trigonal P2O2S (P-3m1, trigonal) | vdW-DF-cx | volume: 14 Å^3/atom
hexagonal Cu3Sn (P63/mmc, hexagonal), -1% (0001) biaxial strain | HSE06 | volume: 14 Å^3/atom [expt.: unstrained Cu3Sn (Cmcm): volume = 14.29 Å³/atom (293 K, diffraction)]
tetragonal CaMgPb (P4/nmm, tetragonal), at 2 gigapascals | PBEsol | volume: 26 Å^3/atom
cubic RuPdP (F-43m, cubic) | HSE12 | volume: 14 Å^3/atom
BaSrTe2 (P4/mmm), +1% uniaxial strain along [001] | r²SCAN | volume: 41 Å^3/atom
tetragonal BaRuZnGe2 (I-4m2, tetragonal) | PBEsol | volume: 21 Å^3/atom
tetragonal Y6Co4NiPd (I4/mmm, tetragonal) | SevenNet-0 (machine-learned potential) | volume: 19 Å^3/atom
ilmenite-type zinc metagermanate (R-3, rhombohedral), -1.2% (0001) biaxial strain | PET-OMat-S (machine-learned potential) | volume: 10 Å^3/atom